rhombohedral In2O3 (shear strain of +2.25% between the [0001] and [1-100] directions) was studied in r²SCAN0, where its calculated VBM–CBM gap equals 3.87 eV. In experiments on unstrained In2O3 (corundum type, R-3c), the band gap is 3.0 eV (approximate).
HgS in R3m was studied in HSE, where its calculated VBM–CBM gap equals 0.44 eV. Experiment gives HgS (cinnabar (alpha), P3121) a band gap of 2.1 eV (direct).
Within PBEsol+D3, Sb4Se2S3 in C2/c is found to have a calculated VBM–CBM gap of 0.48 eV.
Within HSE, Ca3V2O8 in C2/m (under uniaxial strain of -1.5% in the [010] direction) is found to have a calculated VBM–CBM gap of 5.04 eV. When unstrained Ca3V2O8 (R3c) is measured, the optical gap is 3.5 eV (fundamental absorption boundary, optical absorption).
Within B3PW91, GdKSe2 in R-3m is found to have a calculated VBM–CBM gap of 2.96 eV.
V2Cr2Al5 in Immm (+2% biaxial strain in the (001) plane) was studied in optPBE-vdW, where its calculated VBM–CBM gap equals 0.00 eV.
Cl in Cmce (at a pressure of 6 GPa) was studied in DD-PBE0, where its calculated VBM–CBM gap equals 4.38 eV.
Zn3SeTe2 in C222 was studied in PBE0, where its calculated VBM–CBM gap equals 1.78 eV.
Within HSE06+D3(BJ), AuCl3 in P21/c (shear strain of +4.5% between the [001] and [010] directions) is found to have a calculated VBM–CBM gap of 2.37 eV.
Cs2SnCl6 in I4/mmm (relaxed from P4/mnc) was studied in HSE06@PBE, where its calculated VBM–CBM gap equals 4.03 eV. Measurements on Cs2SnCl6 (vacancy-ordered double perovskite, Fm-3m) find a band gap of 3.9 eV.
Cs2KZrOF5 in I4mm was studied in DFT-LDA, where its calculated VBM–CBM gap equals 4.73 eV.
Within GGA-PBEsol, Ba4Sn3Ge9 in Cm (+0.8% uniaxial strain along [001]) is found to have a calculated VBM–CBM gap of 0.00 eV.
A-Gd2O3 was studied in TASK, where its calculated VBM–CBM gap equals 5.04 eV. When Gd2O3 (cubic, Ia-3) is measured, the band gap is 5.4 eV.
Within PBE0, Sn2Ge2SeTe3 in Cm is found to have a calculated VBM–CBM gap of 0.98 eV.
PbSnO3 in C2/m (+1.5% equibiaxial strain in (001), other strain components zero) was studied in DFT-LDA (remark: doubtful: the k-points may have missed a band edge, or a crossing of bands), where its calculated VBM–CBM gap equals 1.88 eV. Experiment gives unstrained PbSnO3 (Fd-3m) a band gap of 2.8 eV (powder, UV-vis diffuse reflectance).
Within HSE, RbVBr6 in F-43m is found to have a calculated VBM–CBM gap of 1.35 eV.
Within r²SCAN, Hg2Zn3S5 in R3m is found to have a calculated VBM–CBM gap of 0.94 eV.
Ti2TaMoC3 in P-1 (+0.5% (010) biaxial strain) was studied in GGA-PBEsol, where its calculated VBM–CBM gap equals 0.00 eV.
MgYAg2 in P4/mmm was studied in r²SCAN+SOC, where its calculated VBM–CBM gap equals 0.00 eV.
Within GAM, KBa2O6Br in R-3 is found to have a calculated VBM–CBM gap of 1.48 eV.
C7H7NO3S in P-1 (at 4 GPa) was studied in SCAN0, where its calculated VBM–CBM gap equals 3.57 eV.
Within GGA-PBEsol, MgNiSn2O6 in R3 (ferromagnetic (10-11) planes stacked antiferromagnetically) is found to have a calculated VBM–CBM gap of 0.97 eV.
C3H20N4O10 in Fmm2 was studied in r²SCAN+D3(BJ)-ATM, where its calculated VBM–CBM gap equals 5.38 eV.
HfZr2NiSi4 in Pm (-2.25% (010) biaxial strain) was studied in DFT-LDA, where its calculated VBM–CBM gap equals 0.00 eV.
Within r²SCAN, Hf2TiW3C2 in P3m1 (+1.5% (0001) biaxial strain) is found to have a calculated VBM–CBM gap of 0.00 eV.
Ag2CuPS4 in Fmm2 was studied in DD-RSH-CAM, where its calculated VBM–CBM gap equals 2.27 eV.
Sc7Ni2Te2 in Imm2 (under uniaxial strain of -3% in the [100] direction) was studied in HSE, where its calculated VBM–CBM gap equals 0.00 eV.
Within HSE06+D3(BJ), TiSe2 in P63mc (-0.8% (0001) biaxial strain) is found to have a calculated VBM–CBM gap of 0.00 eV. In experiments on unstrained TiSe2 (1T, normal (undistorted) phase, P-3m1), the band gap is 0.08 eV (single crystal, ARPES).
Cr6GaGe in Pm-3 (+2.4% equibiaxial strain in (001), other strain components zero) was studied in r²SCAN-L, where its calculated VBM–CBM gap equals 0.00 eV.
La2BiTe in Cmme (+1.5% equibiaxial strain in (001), other strain components zero) was studied in HSE, where its calculated VBM–CBM gap equals 0.00 eV.
Nb3VO10 in Pm was studied in LAK, where its calculated VBM–CBM gap equals 2.15 eV.
Within r²SCAN+SOC, Fe3Ge in Pm-3m is found to have a calculated VBM–CBM gap of 0.00 eV.